{"formula": "Ti2ZnGe3", "sg": "Amm2", "case": "(010) surface, 9.1 Å film", "xc": "GGA-PBEsol", "work function Φ [eV]": 4.63}
{"formula": "Ti5Si3O", "sg": "P6_3/mcm", "case": "neutral N interstitial defect, 36-atom cell", "xc": "GGA-PBEsol", "density of states within about 0.4 eV of the Fermi energy [states/eV per atom]": 0.512}
{"formula": "intermetallic Pd3AuZn", "sg": "C2/c", "case": "(001) face, 9.0 Å film", "xc": "r²SCAN", "density of states within about 0.2 eV of the Fermi energy [states/eV per atom]": 0.457}
{"formula": "magnesium titanium carbide MgTi2C", "sg": "R-3m", "case": "N incorporated on the C sublattice, 1 in 7", "xc": "BLYP", "density of states within about 0.4 eV of the Fermi energy [states/eV per atom]": 0.665}
{"formula": "CoNi7", "sg": "P-6m2", "case": "neutral C interstitial, 24-atom cell, Ni-rich", "xc": "r²SCAN", "formation energy E_f [eV]": 1.00}
{"formula": "rutile vanadium(IV) oxide", "case": "Pb incorporated on the vanadium sublattice, 1 in 8", "xc": "DFT-LDA", "density of states within about 0.4 eV of the Fermi energy [states/eV per atom]": 0.584, "spin polarisation near the Fermi level [%]": 42.28, "total spin moment per cell [Bohr magnetons]": 6.523, "largest local magnetic moment (spin contribution) [Bohr magnetons]": 1.047}
{"formula": "Hf3SnO8", "sg": "P2", "case": "Bi substituting for Hf (site 1 of 3), 1 in 6", "xc": "GGA-PBEsol", "remark": "doubtful: the moment doesn't fit the electron count, so bands are partly filled on this k-mesh", "theoretical maximum gap around the Fermi energy [eV]": 2.234, "theoretical gap between the highest occupied and lowest unoccupied levels [eV]": 0.000}
{"formula": "calcium molybdenum oxide", "sg": "I4_1/amd", "experiment": "CaMoO4 (I41/a): band gap 3.87 eV (powder, optical band gap)", "xc": "HSE", "theoretical maximum gap around the Fermi energy [eV]": 5.282, "theoretical gap between the highest occupied and lowest unoccupied levels [eV]": 5.282}
{"formula": "niobium vanadium iodide NbVI6", "sg": "P-31m", "case": "neutral I self-interstitial, 24-atom cell, from the pure elements", "xc": "rVV10", "remark": "doubtful", "formation energy E_f [eV]": 2.38}
{"formula": "intermetallic TaPt", "sg": "Pmma", "case": "(001) face, 19.9 Å film", "xc": "r²SCAN", "work function Φ [eV]": 4.05}
{"formula": "manganese gallium silicide Mn2Ga2Si", "sg": "P-3m1", "case": "(10-10) face, 10.4 Å film", "xc": "r²SCAN", "density of states within about 0.2 eV of the Fermi energy [states/eV per atom]": 0.485, "spin polarisation near the Fermi level [%]": -25.98, "largest local magnetic moment (spin contribution) [Bohr magnetons]": 3.701}
{"formula": "intermetallic MgSc3Fe8", "sg": "R3m", "case": "neutral Mg antisite on the Sc site (next to 12 Fe, 1 Mg and 3 Sc), 36-atom cell, from the pure elements", "xc": "r²SCAN", "formation energy E_f [eV]": 1.12}
{"formula": "pyrite-type SnO2", "sg": "Pa-3", "case": "Te substituting for Sn, 1 in 8", "experiment": "undoped SnO2 (P42/mnm): band gap 3.6 eV (300 K, optical)", "xc": "SOGGA11-X", "theoretical maximum gap around the Fermi energy [eV]": 4.087, "theoretical gap between the highest occupied and lowest unoccupied levels [eV]": 4.087}
{"formula": "potassium manganese hydride K3MnH5", "sg": "I4/mcm", "case": "neutral vacant K site (10-fold site), 36-atom cell, from the pure elements", "xc": "DFT-LDA", "remark": "not the ground state; doubtful: it includes the strain energy of another functional's geometry", "formation energy E_f [eV]": 2.03}
{"formula": "barium silver silicide Ba2AgSi", "case": "(11-20)-cut slab, about 9 Å thick (on the ordered crystal's own axes), with Au for the outermost Ag", "xc": "r²SCAN", "work function Φ [eV]": 2.43}
{"formula": "Ca3TaN3", "sg": "Cmcm", "case": "(001) surface, 5.1 Å film", "xc": "N12", "E_vac − E_VBM [eV]": 2.90}
{"formula": "intermetallic W3Au", "sg": "Pm-3n", "xc": "HSE", "remark": "doubtful: it includes the strain energy of another functional's geometry", "ΔEf [eV per atom]": 0.43}
{"formula": "indium tin antimonide InSnSb", "sg": "R3m", "xc": "PET-MAD-S 1.6 (machine-learned potential)", "elastic stiffness c44 [GPa]": 14.37, "Poisson's ratio from the Hill-averaged bulk and shear moduli": 0.300, "polycrystalline P-wave velocity [km/s]": 2.695, "transverse elastic wave velocity in the polycrystal [km/s]": 1.440, "θD from elastic constants [K]": 153.6}
{"formula": "tantalum niobium molybdenum carbide TaNb2MoC2", "sg": "P3m1", "case": "N incorporated on the C sublattice (next to 6 Nb), 1 in 8", "xc": "r²SCAN", "a-axis lattice constant [angstrom]": 3.110, "c-axis lattice parameter [angstrom]": 9.711, "mean dopant-site bond length (CN = 6) [angstrom]": 2.181, "relative change in volume per atom [%]": -0.414}
{"formula": "intermetallic La4PdAg3", "sg": "P4/mmm", "case": "Li incorporated on the Ag sublattice (14-fold site), 1 in 12", "xc": "HSE", "remark": "doubtful: it includes the strain energy of another functional's geometry", "substitution energy [eV]": 0.62}
{"formula": "titanium antimonide Ti3Sb", "sg": "Pm-3m", "experiment": "Ti3Sb (Pm-3n): volume 17.76 Å³/atom (diffraction)", "xc": "PET-OMAD-S (machine-learned potential)", "volume per atom [A^3/atom]": 17.2}
{"formula": "TiMoZrSe3Te3", "sg": "Cm", "xc": "SCAN+rVV10", "remark": "doubtful: it includes the strain energy of another functional's geometry", "E_mix (ref. Mo2TiSe3Te3 and Zr2TiSe3Te3, both Cm) [meV atom⁻¹]": 104.7}
{"formula": "molybdenum diphosphide", "sg": "Cmc2_1", "case": "Ru incorporated on the Mo sublattice, 1 in 12", "xc": "r²SCAN+D3(BJ)-ATM", "substitution energy [eV]": 0.78}
{"formula": "InAlSe3", "sg": "Cc", "xc": "PET-OMat-S (machine-learned potential)", "shear modulus (VRH average) [GPa]": 13.79, "Hill-averaged Young's modulus [GPa]": 34.24, "Γ-point frequency of the computational cell's topmost phonon branch [cm-1]": 382.3, "Poisson's ratio from the Hill-averaged bulk and shear moduli": 0.241, "polycrystalline P-wave velocity [km/s]": 3.028, "transverse elastic wave velocity in the polycrystal [km/s]": 1.768}